Computed values

With the study of a defect (r2SCAN+rVV10, against HSE06's band edges, with one trapped carrier's self-interaction removed), we obtain for the Naᵢ defect in dehydroxylated pyrophyllite (Al₂Si₄O₁₁) a defect's formation energy in mid-gap, under the growth that favours it of 0.00 eV and an interstitial's formation energy in mid-gap, from its element of -1.48 eV.
With r2SCAN, we obtain for AcIr₂Ga₂ (P4/nmm, No. 129) a density of 12.67 g/cm³, an energy above competing phases of 14 meV/atom, a cohesive energy of 5.48 eV/atom and a states at Fermi level of 0.38 per eV per atom.
With r2SCAN+rVV10, we obtain for N₂S₃O₂ (C2/c, No. 15) a calculated band gap of 1.51 eV.
With the study of a defect (r2SCAN+rVV10, against HSE06's band edges), we obtain for the As_Te defect in Hg₂BeTe₃ (Cmc2₁, No. 36) a defect's formation energy in mid-gap, under the growth that favours it of 0.23 eV and a defect's formation energy in mid-gap on its cheapest site, under the growth that favours it of 0.23 eV.
With r2SCAN, we obtain for DyPt₂Si₂ (P4/nmm, No. 129) a density of 11.84 g/cm³, an energy above competing phases of -61 meV/atom and a states at Fermi level of 0.44 per eV per atom.
Calculations on Ti6Al2C (P-3m1) with r2SCAN (remark: the magnetic order is undecided) yield a magnetic moment of 0.00 μB/atom.
Calculations on Cu₂In₂TeS₃ (C2, No. 5) with r2SCAN yield a formation energy of -0.55 eV/atom.
With r2SCAN, we obtain for tricalcium orthophosphate (R3̄m, No. 166) a magnetic moment of 0.00 μB/atom.
Calculations on GeVTe6 (C2/m) with r2SCAN+rVV10 yield an energy of the cheapest swap of two unlike atoms of 0.68 eV.
With HSE06, we obtain for ScIn₃S₆ (I4₁/amd, No. 141) a calculated least direct gap of 1.85 eV and a calculated band gap with spin-orbit coupling of 1.77 eV.
With r2SCAN, we obtain for the (11-22) surface of Zr5Ir3 (P6122) a work function of 3.83 eV.
Calculations on the (201) surface of Hf3Ge (P42/n) with r2SCAN yield a work function of 3.65 eV.
With r2SCAN+U, we obtain for Y₂₄Cu₇RuO₄₈ (P1, No. 1) a calculated band gap of 0.59 eV.
Calculations on ScZrPb (P4/nmm, No. 129) with r2SCAN yield a bulk modulus of 80 GPa.
Calculations on Cu on Cd's site in MgCd3Te4 (P-43m) with the study of a defect (r2SCAN+rVV10, against HSE06's band edges, with one trapped carrier's self-interaction removed) yield a defect's formation energy in mid-gap, under the growth that favours it of 0.36 eV.
With r2SCAN, we obtain for Heusler Ni2MnGe (Fm-3m) a density of 8.48 g/cm³, an energy above competing phases of 24 meV/atom, a cohesive energy of 4.39 eV/atom and a states at Fermi level of 0.52 per eV per atom.
Calculations on a (210)-oriented surface of LuRuB₂ (Pnma, No. 62) with PBEsol yield a work function of 4.24 eV.
With r2SCAN, we obtain for Al₃BC₃ (P6₃/mmc, No. 194) a formation energy of -0.21 eV/atom.
With r2SCAN, we obtain for Ba₂Pt₅Ge₃ (Ibam, No. 72) a magnetic moment of 0.00 μB/atom.
Calculations on SiTe3 (P21/c) with r2SCAN yield a volume of 40.8 Å³/atom.
Calculations on GeSi2O6 (C2) with a fit to the RPA's screening (on r2SCAN's bands) yield an inverse range of the screening of 1.39 Å⁻¹.
With r2SCAN+U, we obtain for SrPbTi2O6 (Amm2) (remark: the crystal is unstable) an energy to give off O2 of 5.45 eV per molecule.
With r2SCAN, we obtain for Sr2Pt2Sn (C2/c) a magnetic moment of 0.00 μB/atom.
With r2SCAN+rVV10, we obtain for Sc5As2S (Pnma) a bulk modulus of 98 GPa.
With the study of a defect in HSE06 (with r2SCAN's lattice and size correction), we obtain for the Bi_Cd defect in CdGa₄P₄S (R3m, No. 160) a defect's donor level by HSE06, below the conduction-band bottom of 1.03 eV, a defect's acceptor level by HSE06, above the valence-band top of 1.78 eV and a defect's deepest level by HSE06, from the nearer band edge of 1.03 eV.
With r2SCAN, we obtain for the (150) surface of TbMgGa3 (Cmcm) a surface energy of 0.95 J/m2.
Calculations on Na4WO5 (P-1) with G0W0 with spin-orbit coupling yield a calculated band gap of 5.91 eV.
Calculations on Ca₁₇PbGa₁₈Se₁₈S₂₇ (P3m1, No. 156) with vdW-DF-cx yield a magnetic moment of 0.00 μB/atom.
Calculations on Zn3Ta2O8 (C2/c) with G₀W₀@r2SCAN yield a calculated band gap by G0W0 of 5.89 eV. When it is measured, the band gap is 4.5 eV (powder, UV-Vis diffuse reflectance).
Calculations on Cu₂GeTe₂Se (Cc, No. 9) with HSE06 yield a calculated band gap of 0.19 eV.
Calculations on KCu₄(PO₄)₃ (P1̄, No. 2) with r2SCAN yield a volume of 11.9 Å³/atom. Measurements on it find a volume of 11.85 Å³/atom (diffraction).
Calculations on the Cᵢ defect in delafossite YCuO₂ (R3̄m, No. 166) with r2SCAN (remark: with one O atom pushed out of its site) yield a binding energy of one added C atom of -4.46 eV and a volume that one added C atom takes up of 3.3 Å³.